DFT results

Calculations on pilsenite (Bi₄Te₃) (space group R3̄m, No. 166) with r²SCAN with spin-orbit coupling yield a signed inversion gap at the r2SCAN level (positive if normal, negative if inverted) of -1.18 eV.
With r2SCAN, we obtain for AgPSe₃ (space group C2/m, No. 12) a crystal density of 5.09 g cm⁻³, an E_hull (compound itself excluded from the hull) of 19 meV/atom and an atomization energy per atom of 2.88 eV atom⁻¹.
With r2SCAN, we obtain for Cr₂V₃B₆ (space group Cmmm, No. 65) a K_0 of 303 GPa.
Calculations on rocksalt TiN with derived from VASP (r²SCAN) and from the RPA on formation and cohesion (on r²SCAN's orbitals) yield a random-phase approximation energy of formation relative to the DFT value of 0.191 eV atom⁻¹.
With r2SCAN, we obtain for V₂Sc₂C₃ (space group C2/m, No. 12) an enthalpy of formation of -0.67 eV atom⁻¹.
Calculations on Al₂La₂SrO₇ (space group Cmmm, No. 65) with G0W0 with spin-orbit coupling yield a calculated band gap of 5.54 eV.
Calculations on YAlSe3 (space group Pm) with r²SCAN+rVV10 yield a calculated band gap of 2.00 eV.
Calculations on InNaTe₂ (space group Ibam, No. 72) with HSE06 yield a volume of 32.1 Å3/atom. Experimentally, InNaTe2 (I4/mcm) has a volume of 31.53 Å³/atom (diffraction).
With r²SCAN+rVV10, we obtain for IrNi₃Te₈ (space group C2/m, No. 12) a volume of 23.2 Å3/atom.
With r²SCAN+rVV10, we obtain for InCd₂NaTe₄ (space group I4̄2m, No. 121) a rigidity modulus of 9 GPa and a Young's modulus of elasticity of 24 GPa.
With r²SCANh, we obtain for PbUO2(SeO3)2 (space group Pmc21) an enthalpy of formation of -1.80 eV atom⁻¹.
Calculations on a SnLi₄Se₄(210) slab (space group Pnma, No. 62) with r²SCAN+rVV10 (remark: perhaps lowered by a distortion) yield a γ_surf of 0.38 J/m^2.
With HSE06, we obtain for hexagonal FeInO3 (space group P63/mmc) a calculated minimum direct band gap of 3.09 eV, a crystal density of 6.19 g cm⁻³ and an E_hull (compound itself excluded from the hull) of 8 meV/atom.
Calculations on Ti₅Si₄ (space group Pnma, No. 62) with r2SCAN yield a crystal density of 4.30 g cm⁻³, an E_hull (compound itself excluded from the hull) of -17 meV/atom, an atomization energy per atom of 5.49 eV atom⁻¹ and an electronic DOS g(E_F) of 0.52 per eV per atom. Experimentally, Ti5Si4 (tetragonal, P41212) has a density of 4.25 g/cm³.
With r2SCAN, we obtain for Na2Mo3Te3O16 (space group C2) a K_0 of 35 GPa.
With the RPA on the bulk modulus (on r²SCAN's orbitals), we obtain for ZnZr₃S (space group Cmcm, No. 63) a RPA bulk modulus of 120.8 GPa.